First-principles data

Within DFT-PBE, L12 MnPt3 in Pm-3m (no spin) is found to have a density of states N(E) averaged over approximately EF ± 0.4 eV of 1.879 states/eV per atom.
Within DFT (LDA), MoVSe4 in P-6m2 (-2.25% (0001) biaxial strain, out-of-plane dimension fixed) is found to have a total magnetic moment per atom of 0.12 Bohr magnetons per atom.
HfNbC2 in P4/mmm was studied in DFT-PBE (remark: without LO-TO splitting), where its maximum zone-center phonon frequency (no LO-TO splitting) equals 609 cm-1.
Within DFT-r2SCAN, a sheet of MgFeClBr3 (+4% uniaxial strain in its plane, at right angles to a shortest lattice vector) is found to have a theoretical VBM–CBM gap of 0.51 eV.
Within DFT-PBEsol, CrWSb2 in P-3m1 is found to have a total magnetic moment per atom of 0.93 Bohr magnetons per atom.
Within optB88-vdW, TaVN2 in P-6 (+5.4% [1-100]/[11-20] shear strain) is found to have a density of states N(E) averaged over approximately EF ± 0.4 eV of 0.234 states/eV per atom.
Sr2ZrSnO6 in P4/mmm was studied in rigid-ion Morse (force field), where its Hill shear modulus equals 96.27 GPa, its Young's modulus (Voigt–Reuss–Hill average) equals 242.3 GPa, its C11 equals 289.3 GPa, its C12 equals 129.7 GPa, its C13 equals 79.88 GPa and its C33 equals 348.6 GPa.
Within DFT (LDA), FePt2Ni in P4/mmm is found to have a density of states N(E) averaged over approximately EF ± 0.2 eV of 0.922 states/eV per atom, a spin polarisation near the Fermi level of -54.29 % and a maximum spin magnetic moment on a single atom of 3.171 Bohr magnetons.
D022 NbGa3 was studied in DFT (LDA), where its atomic volume equals 15.1 Å^3/atom. As measured, it has a volume of 15.65 Å³/atom (293 K, diffraction).
Fe5CoPtMn in P4/mmm was studied in SevenNet-0 (machine-learned potential), where its atomic volume equals 12.3 Å^3/atom.
ordered CdS0.75Te0.25 in P3m1 was studied in DFT-PBEsol, where its E_form equals -0.52 eV per atom.
ordered Mg0.25Zn0.75O in I-42m was studied in DFT-PBEsol (remark: without LO-TO splitting), where its maximum zone-center phonon frequency (no LO-TO splitting) equals 540 cm-1.
stannic sulfide in I4/m was studied in SevenNet-0 (machine-learned potential), where its atomic volume equals 28.2 Å^3/atom.
Within DFT-PBEsol, ferroelectric LiTaO3 in R3c (+1% uniaxial strain along [11-20], other dimensions held) is found to have a me* of 0.92 mₑ.
Within MACE-MPA-0 (machine-learned potential), ordered PbTe0.5S0.5 in R-3m (ε = +2% along [11-20], all other strain components zero) is found to have an E_strained − E_unstrained of 2.607 meV atom⁻¹ and an axial stress under uniaxial loading (tensile positive) of 1.315 GPa.
AuBeSb in P63mc was studied in DFT-PBE, where its theoretical VBM–CBM gap equals 0.00 eV.
Ba2TiTaO6 in P4/mmm (ε_biax = -2.25% in the (001) plane) was studied in DFT-r2SCAN, where its density of states N(E) averaged over approximately EF ± 0.2 eV equals 0.232 states/eV per atom.
Ga2Se2Te in R3m (in the unit cell of Sb2Se2Te) was studied in r2SCAN+rVV10 (remark: doubtful), where its density of states N(E) averaged over approximately EF ± 0.2 eV equals 0.308 states/eV per atom.
Within MACE-MPA-0 (machine-learned potential), TaWTe4 in P-6m2 (remark: doubtful: it includes the strain energy of another functional's geometry) is found to have an E_form of -0.23 eV per atom.
Within HSEsol, a sheet of TiSnF8 is found to have a conduction band minimum below the vacuum level of 6.42 eV.
Within MACE-MPA-0 (machine-learned potential), Ti4IrNi3Si4 in Pm is found to have an atomic volume of 13.6 Å^3/atom.
AgFeC2O6 in R-3 (uniaxially strained by -2% along [0001]) was studied in DFT-PBE (remark: not the ground state), where its lattice parameter a equals 4.862 Å, its c-axis lattice parameter equals 16.33 Å, its theoretical density equals 4.227 g/cm³, its mean NN distance equals 1.489 Å, its minimum first-shell coordination distance d_min of Fe equals 2.048 Å and its longest Fe bond length in the first coordination shell equals 2.048 Å.
CuSnO2 in P4mm (uniaxially strained by +1.5% along [001]) was studied in PBE+D3(BJ), where its atomic volume equals 15.3 Å^3/atom.
Within DFT-PBEsol, Sr2TiSnO6 in I4/m (uniaxially strained by +1.5% along [001]) is found to have an E_strained − E_unstrained of 1.996 meV atom⁻¹ and an axial stress under uniaxial loading (tensile positive) of 3.513 GPa.
Au5Pb2O6 in P-31m was studied in SevenNet-0 (machine-learned potential), where its atomic volume equals 16.5 Å^3/atom.
CoAu2Ag in C2/m (uniaxially strained by +1.6% along [100]) was studied in DFT-PBEsol, where its longest Co bond length in the first coordination shell equals 2.902 Å and its mean lateral strain ε_lat equals -0.614 %.
Within DFT-r2SCAN, aluminium in Fm-3m is found to have a C44 of 50.10 GPa, a Hill-averaged Poisson ratio of 0.288, a longitudinal sound speed in the polycrystalline material of 7.374 km/s, an aggregate shear-wave velocity VS of 4.021 km/s and a Debye temperature from elastic constants of 531.3 K. As measured, Al (Fm-3m) has a C44 of 28.5 GPa (fcc), a Poisson's ratio of 0.33 (>99.5% pure), a longitudinal speed of sound of 6.42 km/s (298 K), a transverse speed of sound of 3040 m/s (298 K, rolled) and a Debye temperature of 398 K (representative value).
Within PBE+D3(BJ), Mo4S3Se5 in Pm (-1% uniaxial strain along [100]) is found to have a theoretical VBM–CBM gap of 0.75 eV.
Within DFT-r2SCAN, a sheet of Ga2SeS (remark: doubtful) is found to have a conduction band minimum below the vacuum level of 3.52 eV.
Within DFT-PBEsol, NaIrSi3 in I4mm (remark: without LO-TO splitting) is found to have a maximum zone-center phonon frequency (no LO-TO splitting) of 410 cm-1.
Within SevenNet-0 (machine-learned potential), NaCuSn in P63/mmc (remark: doubtful: it relaxed to a cell whose proportions differ from the given one's by over 8%) is found to have a K0 of 61 GPa.
Within DFT-r2SCAN, cobalt monoselenide in P63/mmc (in the unit cell of TiSe) is found to have a total magnetic moment per atom of 1.20 Bohr magnetons per atom.